Calculated properties

When the (001) face of C11b NbSi2 (thickness t = 8.2 Å) is calculated with DFT-LDA, the work function is 4.32 eV. Experimentally, NbSi2 (P6222) has a work function of 4.34 eV.

We ran DFT (PBE) on Sn-site Fe (next to 3 S and 3 Se) in a sheet of Sn3S2Se4 (1 in every 9 substituted) and found that its work function is 5.87 eV.

When the (001) face of TiGeSi in C2/c, #15 (thickness t = 10.9 Å) is calculated with DFT (PBE), the work function is 3.92 eV.

We ran DFT (PBE) on the (010) surface of CoNiSi2 in Pmc21 (17.2 Å film) and found that its work function is 3.83 eV.

When the (10-10) surface of hexagonal Na3Sb in P63/mmc (9.2 Å film) is calculated with HSE06 hybrid DFT (remark: doubtful: the step to a band edge, which was taken from another method's bands, may not hold here), the work function is 3.24 eV.

When the (100) face of Ni2B in I4/mcm, #140 (thickness t = 9.8 Å) is calculated with WC, the work function is 4.48 eV.

We ran vdW-DF-cx on an isolated sheet of TaS2 in R-3m, #166 (3-layer slab) and found that its work function is 5.18 eV. As measured, TaS2 (P63/mmc) has a work function of 5.6 eV.

We ran DFT-LDA on the (100) face of SnSb in P4/mmm, #123 (thickness t = 9.3 Å) and found that its work function is 4.44 eV.

When the (110) face of TaAs in I41md, #109 (thickness t = 4.9 Å) is calculated with DFT (PBE), the work function is 4.60 eV.

We ran DFT (PBE) on the (100) face of Al2Pt in I4/mcm, #140 (thickness t = 9.1 Å) and found that its work function is 4.33 eV.

We ran r2SCAN meta-GGA on the (10-10) face of Fe2Mn in P-3m1, #164 (thickness t = 6.8 Å) and found that its work function is 4.04 eV.

We ran DFT (PBEsol) on a (110) film of NiAl (about 12 Å thick) and found that its work function is 4.85 eV.

When the (100) face of Ti3Hf in Imm2, #44 (thickness t = 7.5 Å) is calculated with revPBE, the work function is 2.52 eV.

When an isolated sheet of SnHfSe4 in P2/m, #10 (3-layer slab) is calculated with r²SCAN+rVV10, the work function is 6.17 eV.

We ran RPBE on S-site I in a sheet of HfSSe (with 14.3% iodine) (remark: doubtful) and found that its work function is 4.55 eV.

When the (010) face of Nb2AsP in Imm2, #44 (thickness t = 5.1 Å) is calculated with DFT-LDA, the work function is 4.41 eV.